First-principles data

monoclinic Ba3SnO4 (barium tin oxide) (space group No. 14), (1 0 1) slab, slab: large; the study of adsorption in HSE06 (starting from r2SCAN's structures); ΔE_H* (HSE06): 0.16 eV
monoclinic BaAs2 (barium arsenide) (space group No. 7); a search for surface states (r2SCAN) (remark: may differ on a face or cut of like energy); theoretical surface electronic gap from a semilocal exchange-correlation functional: 0.53 eV
perovskite GdMnO3; r2SCAN+U+rVV10, without spin-orbit coupling, at 300 K; electron effective mass for density of states calculations: 2.12 m_0; hole density-of-states effective mass: 2.78 m_0
monoclinic Tl3GdI6 (thallium gadolinium iodide) (space group No. 5); r²SCAN; V/N: 48.2 Å^3/atom
CaZnSi2O6 clinopyroxene(1 1 -1); r²SCAN; surface energy: 1.04 J m-2
CaFe2O4-type SrY2O4; the study of doping limits (r2SCAN, against HSE06's band edges); E_pin(p-type) − E_VBM: 0.78 eV; n-type doping limit below the CBM: 0.34 eV
rhombohedral Na2SiTeO6 (space group No. 146); r²SCAN; V/N: 11.4 Å^3/atom
monoclinic intermetallic Zr4Ru2In5(2 0 -1) (space group No. 10); r²SCAN; surface energy: 1.26 J m-2
rhombohedral intermetallic CaCu2Al (space group No. 166); r²SCAN; mean formation energy of a set of vacancies: 1.09 eV
orthorhombic NbIrSi (niobium iridium silicide) (space group No. 62), He at an interstitial site; r²SCAN; binding energy of a single interstitial He atom: -4.18 eV; ΔV on adding one He atom: 5.9 Å³; He-induced change in net cell magnetic moment (one atom added): 0.00 Bohr magnetons
trigonal Pt17MoO36 (platinum molybdenum oxide) (space group No. 164); optB86b-vdW; ΔHf: -0.63 eV atom⁻¹
hexagonal Co3GaGe2 (cobalt gallium germanide) (space group No. 191); r²SCAN; ΔHf: -0.12 eV atom⁻¹
LaRhAs (space group I41md), (110) surface; r²SCAN; vacuum work function: 3.55 eV
monoclinic ordered Hg0.5Cd0.5Te (space group No. 12); HSE; theoretical bandgap: 0.39 eV
cubic Ir2BeSi (iridium beryllium silicide) (space group No. 225), (3 3 1) slab; r²SCAN; surface energy: 1.89 J m-2
orthorhombic intermetallic OsCu48Sn15 (space group No. 42); r²SCAN; compression modulus: 125 GPa
cubic ordered Cd0.875Zn0.125Te (space group No. 216); r2SCANh; mass density: 5.69 g/cc; decomposition energy ΔEd (compound minus competing phases): 7 meV per atom
orthorhombic intermetallic SrPdGa3 (space group No. 63); LDA; compression modulus: 84 GPa
tetragonal PtSnO4 (platinum tin oxide) (space group No. 109); r²SCAN; V/N: 11.5 Å^3/atom
rock-salt HfN(1 0 0) (space group No. 225), slab: large; r²SCAN; meta-GGA (r2SCAN) adsorption energy for *H: -0.70 eV
Ba2FeZr3F20 (space group P1); r²SCAN; modulus of elasticity in shear: 10 GPa; modulus of elasticity in tension: 26 GPa
hexagonal Cr5N6 (chromium nitride) (space group No. 193), Ni at an interstitial site; r²SCAN; ΔV on adding one Ni atom: 9.0 Å³; Ni-induced change in net cell magnetic moment (one atom added): 0.00 Bohr magnetons
monoclinic PdSnSe3 (palladium tin selenide) (space group No. 12), neutral Pd vacancy, palladium chemical potential at its upper limit; r2SCAN+rVV10; defect formation energy: 2.25 eV
rhombohedral ordered Hg0.2Cd0.8Te (space group No. 160), start: HSE06; G0W0@HSE06; lowest direct QP gap from one-shot GW starting from HSE06: 1.31 eV; excess of the smallest direct quasiparticle bandgap over the fundamental one in one-shot GW from HSE06: 0.00 eV [measured: Hg0.2Cd0.8Te (alloy, F-43m): band gap = 1.05 eV (300 K, optical transmission)]